HfTaC2 (space group P4/mmm) by PBE => Θ_D (elastic) 564.9 K
RhAl (rhodium aluminide) (space group P3m1) by PBE => Θ_D (elastic) 383.1 K
NaAuO (space group Cmme) by PBEsol => Θ_D (elastic) 123.5 K
ordered InAs0.625Sb0.375 (space group Pm) by PET-MAD-S 1.6 (machine-learned potential) => Θ_D (elastic) 211.8 K
orthorhombic strontium hydride by r2SCAN => Θ_D (elastic) 378.9 K
Ag3Sn (space group Pm-3m), on the lattice of Pt3Sn by PBE => Θ_D (elastic) 260.6 K
ordered Sn2.5Ge0.5C2 (space group Imm2) by PET-MAD-S 1.6 (machine-learned potential) => Θ_D (elastic) 392.0 K
CdZnSn2O6 (space group R3) by PBEsol => Θ_D (elastic) 370.1 K
HfMoN2 (space group P-6m2) by vdW-DF-cx => Θ_D (elastic) 508.9 K
B2 cobalt aluminide, same cell size and shape as CoFe by r2SCAN+rVV10 => Θ_D (elastic) 631.0 K; vs experimental value: unstrained CoAl (Pm-3m): Debye temperature = 630 K (calorimetric, adiabatic low-temperature calorimetry)
fcc aluminum by EAM (force field) => Θ_D (elastic) 450.9 K; vs experimental value: Debye temperature = 420 K (fcc, approximate)
CuAu-ordered GaP0.5As0.5 by PBE => Θ_D (elastic) 371.1 K
InGa3AlSb5 (space group Imm2) by SevenNet-0 (machine-learned potential) => Θ_D (elastic) 181.5 K
γ′-Ni3Ga, same cell size and shape as Ni3Si by PBE => Θ_D (elastic) 476.5 K
CaI2 (calcium iodide) (space group Pnnm) by PBEsol => Θ_D (elastic) 140.9 K
AlInO3 (space group R-3c) by PBE => Θ_D (elastic) 521.8 K
ZnTe (zinc telluride) (space group P6_422) by PET-OMat-S (machine-learned potential) => Θ_D (elastic) 231.4 K; vs experimental value: ZnTe (zincblende, F-43m): Debye temperature = 223 K (from elastic constants, low-temperature limit)
GaAl2P3 (space group P3m1) by PBEsol => Θ_D (elastic) 489.6 K
ordered Sn0.25Si0.25Ge0.5 (space group P-4m2) by r2SCAN => Θ_D (elastic) 350.2 K
rutile vanadium dioxide (space group P4_2/mnm) by SevenNet-l3i5 (machine-learned potential) (remark: doubtful: it relaxed to a cell whose proportions differ from the given one's by over 8%) => Θ_D (elastic) 679.3 K; vs experimental value: VO2 (phase not stated): Debye temperature = 750 K (150 to 300 K, calorimetric, heat capacity)
MgPbSSe (space group R3m) by PBE => Θ_D (elastic) 257.6 K
NaBr (sodium bromide) (space group P6_3/mmc), input structure in space group P-62m by PBE => Θ_D (elastic) 185.5 K; vs experimental value: NaBr (rocksalt, Fm-3m): Debye temperature = 225 K (calorimetric, low-temperature limit)
InGaPSb (space group Pmm2) by PBEsol => Θ_D (elastic) 266.1 K
TiMoN2 (space group P-3m1) by revPBE => Θ_D (elastic) 823.8 K
NbTiN2 (space group P4/mmm) by PBEsol => Θ_D (elastic) 765.6 K
LiO3Cl (space group Pnma) by PBEsol => Θ_D (elastic) 292.5 K
VMn2Si (space group Fm-3m) by PBEsol => Θ_D (elastic) 662.3 K
SnC3 (space group P-4m2) by rev-vdW-DF2 => Θ_D (elastic) 616.1 K
silicon-III by LDA (remark: doubtful) => Θ_D (elastic) 639.4 K; vs experimental value: Debye temperature = 517 K (polycrystal, calorimetric, low-temperature heat capacity)
wurtzite gallium arsenide by PBEsol => Θ_D (elastic) 331.5 K; vs experimental value: GaAs (phase not stated): Debye temperature = 345 K (listed as high-temperature value)
In4GaP4As (space group Imm2) by MACE-MPA-0 (machine-learned potential) => Θ_D (elastic) 277.5 K
Ga4PAs2Sb (space group Pm) by PBEsol => Θ_D (elastic) 320.0 K